* ZnSc3InGa4TiO15 [C2]: DD-RSH-CAM with spin-orbit coupling computed bandgap energy 5.35 eV
* magnesium selenide [I4/m, #87]: r2SCAN+rVV10 B$_0$ 59 GPa [expt.: MgSe (Fm-3m): bulk modulus = 62.8 GPa (powder, energy-dispersive X-ray diffraction under pressure)]
* NdNiB [P4/nmm]: r²SCAN (remark: 4f moments left out) total magnetic moment per atom 0.00 μB/atom
* Pd$_2$Ir$_3$Os$_2$ [R$\bar{3}$m, #166]: r²SCAN total magnetic moment per atom 0.00 μB/atom
* niobium(IV) oxide [I4$_1$/a, #88]: r²SCAN V/N 11.7 Å³/atom
* ZnLa$_2$SiN$_4$ [I$\bar{4}$, #82]: HSE06 computed bandgap energy 2.99 eV
* W$_3$Ta$_4$C$_6$ [R3, #146]: r²SCAN B$_0$ 342 GPa
* In4SbAs2P [P-42m]: HSE06 computed minimum direct band gap 0.28 eV, computed energy gap including spin-orbit interaction 0.13 eV
* AlIn$_5$Rh$_3$Te [Fmm2, #42]: PBEsol calculated density 8.71 g/cc, formation energy with respect to competing phases 76 meV/atom, DOS at E$_F$ 0.28 per eV per atom
* Ni$_4$ZnO$_8$ [R$\bar{3}$m, #166]: HSE06 E$_f$ -0.96 eV per atom
* ordered In$_{0.5}$Ga$_{0.5}$Sn [I$\bar{4}$2d, #122]: r2SCAN+rVV10 E$_f$ 0.12 eV per atom
* In2GaAlAs4 [R3m]: r2SCAN+rVV10 V/N 25.3 Å³/atom
* NaZr5N7 [Cmcm], (001) surface: r²SCAN surface energy per unit area 1.48 J m-2
* In$_{15}$BeAs$_{15}$S [R3m, #160]: HSEsol V/N 26.7 Å³/atom
* Ti$_4$P$_3$(211) [I$\bar{4}$3d, #220]: r²SCAN surface energy per unit area 1.73 J m-2
* Sc₂HgB₃ [P-3m1]: r²SCAN formation energy with respect to competing phases 35 meV/atom, DOS at E$_F$ 0.45 per eV per atom